compound & space group & case & method & remark & result & measured \\
\hline
AgSnGaF₆ & P312 & -3% biaxial (11-20) strain at constant perpendicular cell length & DFT-PBEsol & without LO-TO splitting & highest optical phonon frequency at Γ 513 1/cm & - \\
AgZnHgI₅ & P1 & - & MACE-MPA-0+D3(BJ) (machine-learned potential) & - & atomic volume 38.0 Å³/atom & - \\
Ba₂TeS & P4/mmm & - & DFT-PBEsol & - & highest Γ-point phonon frequency of the simulation cell 135.1 1/cm; mixing energy relative to BaTe and BaS in the Fm-3m structure 89.55 meV atom⁻¹ & - \\
Mg3YAu4 & P4/mmm & - & DFT-HSE06 & - & theoretical band gap E_g 0.00 eV & - \\
Na3Ag2AuF6 & C2/m & - & DFT-HSE06 & - & theoretical band gap E_g 3.42 eV & - \\
orthorhombic CuGeO₃ & Pmma & ε_biax = -1% in the (001) plane & HSE06+D3(BJ) & not the ground state & atomic volume 11.6 Å³/atom & unstrained CuGeO3 (Pmma): volume = 11.98 Å³/atom (diffraction) \\
GaAl₃As₄ & R3m & - & DFT-r2SCAN & - & atomic volume 22.9 Å³/atom & - \\
CsK3Cl4 & Cmmm & - & PET-OMAD-S (machine-learned potential) & - & formation energy from the elements -1.98 eV/atom & - \\
SrPtAs₂O₈ & C2/m & - & DFT-PBEsol & without LO-TO splitting & highest optical phonon frequency at Γ 898 1/cm & - \\
InGaAsP & P-4m2 & +1.5% [001] uniaxial strain & r2SCAN+D3(BJ)-ATM & - & atomic volume 24.0 Å³/atom & - \\
MgLaMn₂Al & I-4m2 & - & DFT-r2SCAN & doubtful: it relaxed to a cell whose proportions differ from the given one's by over 8% & B_0 48 GPa & - \\
RbKO & P4₂/mmc & - & MS-B86bl & - & average electron effective mass 0.39 mₑ & - \\
low quartz (SiO₂) & - & - & DFT-PBEsol & - & atomic volume 12.8 Å³/atom & volume = 12.58 Å³/atom (diffraction) \\
CaBi₂ZrO₆ & R3 & - & v2-sregTM & - & theoretical E_g (direct) 3.387 eV & - \\
Rh₇Ga & Fm-3m & - & DFT-HSE06 & - & atomic volume 13.5 Å³/atom & - \\
Be₄Te₃O & P-43m & - & N12-SX & - & atomic volume 17.4 Å³/atom & - \\
Ca₅OSe₄ & I-4m2 & - & DFT-HSE06 & - & theoretical E_g (direct) 3.813 eV & - \\
RbKNa₂S₂ & P4mm & - & DFT-r2SCAN & - & atomic volume 26.9 Å³/atom & - \\
HfZr₂N₃ & P-6m2 & at the lattice parameters of HfNb₂N₃ & DFT-HSE06 & - & theoretical band gap E_g 0.00 eV & - \\
In₂Au₄PBi & I4/mmm & - & DFT-HSE06 & doubtful: it relaxed to a cell whose proportions differ from the given one's by over 8% & atomic volume 22.2 Å³/atom & - \\
D019 Ni₃In & - & - & AM05+SOC & - & theoretical band gap E_g 0.00 eV & band gap = 0 eV (a metal, no gap) \\
Au2Br3Cl & Pm & - & rVV10 & - & formation energy from the elements -0.35 eV/atom & - \\
Ag₂BiSbSe₄ & P2/m & - & rev-vdW-DF2 & - & B_0 59 GPa & - \\
TaP₂ & Immm & - & DFT-r2SCAN & - & unit-cell parameter a 3.366 Å; cell length b 4.750 Å; unit cell dimension c 12.12 Å; density 8.328 g/cc; avg. NN distance r_NN 2.445 Å & TaP2 (NbAs2 type, C2/m): density = 8.41 g/cm³ \\